{"formula": "WPtRhCo", "sg": "No. 28", "case": "2 + 2 superlattice", "xc": "DFT-r2SCAN", "V/N [A^3/atom]": 14}
{"formula": "Rb2AgP", "sg": "No. 63", "xc": "MS-B86bl", "remark": "doubtful: it includes the strain energy of another functional's geometry", "heat of formation [eV/atom]": -0.3}
{"formula": "Ti3Si", "sg": "No. 59", "xc": "DFT-r2SCAN", "heat of formation [eV/atom]": -0.5}
{"formula": "Cu3Ag3In2", "sg": "No. 166", "case": "1 + 1 superlattice", "xc": "MACE-MPA-0 (machine-learned potential)", "heat of formation [eV/atom]": 0.1}
{"formula": "Mg2GeSiN4", "sg": "No. 82", "xc": "DFT-HSE06", "V/N [A^3/atom]": 11}
{"formula": "WO3 (tungsten(VI) oxide)", "sg": "No. 173", "xc": "DFT-r2SCAN", "V/N [A^3/atom]": 12, "experiment": "WO3 (P21/c): volume = 13.22 Å³/atom (diffraction)"}
{"formula": "MnFe2Ge", "sg": "No. 123", "xc": "DFT-r2SCAN", "mean density of states in a window of roughly ±0.4 eV centred on E_F [states/eV per atom]": 0.534, "spin polarisation near the Fermi level [%]": -23.32, "largest on-site spin moment [μB]": 2.799}
{"formula": "Pd3In", "sg": "No. 221", "xc": "DFT-r2SCAN", "heat of formation [eV/atom]": -0.5, "experiment": "Pd3In (I4/mmm): formation enthalpy = -212.6 kJ/mol (powder, 320 K, liquid-tin solution calorimetry)"}
{"formula": "tetragonal dimolybdenum boride", "xc": "DFT-r2SCAN", "mean density of states in a window of roughly ±0.4 eV centred on E_F [states/eV per atom]": 0.607}
{"formula": "AlSbGa2Se4Te2", "sg": "R3m", "case": "1 + 1 superlattice", "xc": "HSE06+D3", "V/N [A^3/atom]": 27}
{"formula": "Zn2Cd2S2SeTe", "sg": "No. 5", "case": "1 + 1 superlattice", "xc": "BLYP", "calculated band gap [eV]": 0.9}
{"formula": "L12 NbCo3", "xc": "PET-OMat-S (machine-learned potential)", "V/N [A^3/atom]": 12}
{"formula": "B2AsP", "sg": "No. 115", "case": "2 + 2 superlattice", "xc": "GFN1-xTB (tight binding)", "V/N [A^3/atom]": 13}
{"formula": "HfPd", "sg": "No. 129", "xc": "DFT-r2SCAN", "V/N [A^3/atom]": 18}
{"formula": "NbNiGe", "sg": "No. 62", "xc": "DFT-r2SCAN", "mean density of states in a window of roughly ±0.4 eV centred on E_F [states/eV per atom]": 0.587}
{"formula": "Ca2Sn4Se3S3", "sg": "No. 10", "case": "1 + 1 superlattice", "xc": "HLE17", "electron effective mass [m₀]": 0.28}
{"formula": "hexagonal cerium sesquioxide", "xc": "DFT-r2SCAN", "mean density of states in a window of roughly ±0.4 eV centred on E_F [states/eV per atom]": 1.123, "spin polarisation near the Fermi level [%]": 97.80, "largest on-site spin moment [μB]": 0.946}
{"formula": "Hf4GaGe", "sg": "No. 125", "case": "1 + 1 superlattice", "xc": "DFT-PBEsol", "V/N [A^3/atom]": 19}
{"formula": "BSe (boron monoselenide)", "case": "atomically thin sheet", "xc": "DFT (LDA)", "electron affinity (EA) [eV]": 3.3}
{"formula": "CaMgSn2O6", "sg": "Amm2", "case": "1 + 1 superlattice", "xc": "DFT-PBEsol", "V/N [A^3/atom]": 12}
{"formula": "Ti2Rh", "sg": "No. 12", "xc": "DFT (LDA)", "calculated band gap [eV]": 0.0, "experiment": "Ti2Rh (phase not stated): band gap = 0 eV (a metal, no gap)"}
{"formula": "ZrNb2MoS8", "sg": "No. 8", "xc": "DFT (LDA)", "mean density of states in a window of roughly ±0.4 eV centred on E_F [states/eV per atom]": 0.567}
{"formula": "ScSbIn2O6", "sg": "No. 146", "case": "1 + 1 superlattice", "xc": "MACE-MPA-0 (machine-learned potential)", "bulk elastic modulus [GPa]": 119}
{"formula": "AlB2-type hafnium diboride", "sg": "No. 191", "xc": "DFT-r2SCAN", "bulk elastic modulus [GPa]": 257, "experiment": "bulk modulus = 222 GPa"}
{"formula": "MoWAl10", "sg": "No. 150", "case": "2 + 2 superlattice", "xc": "PET-OMat-S (machine-learned potential)", "heat of formation [eV/atom]": -0.2}
{"formula": "PbAt2", "case": "atomically thin sheet, two layers, parallel, At over Pb", "xc": "rVV10", "VBM depth below vacuum [eV]": 5.9}
{"formula": "NbSiC2", "sg": "No. 26", "xc": "DFT-PBEsol", "mean density of states in a window of roughly ±0.4 eV centred on E_F [states/eV per atom]": 0.383}
{"formula": "BaPbZn2Sb2F2", "sg": "No. 11", "case": "2 + 2 superlattice", "xc": "vdW-DF-C09", "heat of formation [eV/atom]": -1.4}
{"formula": "Pb2SeS", "sg": "No. 123", "case": "3 + 3 superlattice", "xc": "HISS", "V/N [A^3/atom]": 28}
{"formula": "Ta4ReWMnCr", "sg": "Pmm2", "case": "1 + 1 superlattice", "xc": "DFT-r2SCAN", "mean density of states in a window of roughly ±0.4 eV centred on E_F [states/eV per atom]": 0.570}
{"formula": "Pd3Se", "sg": "No. 63", "xc": "PET-MAD-S 1.6 (machine-learned potential)", "V/N [A^3/atom]": 17}
{"formula": "Ti2CdAu", "sg": "No. 11", "case": "4 + 4 superlattice", "xc": "DFT-PBEsol", "mean density of states in a window of roughly ±0.4 eV centred on E_F [states/eV per atom]": 0.758}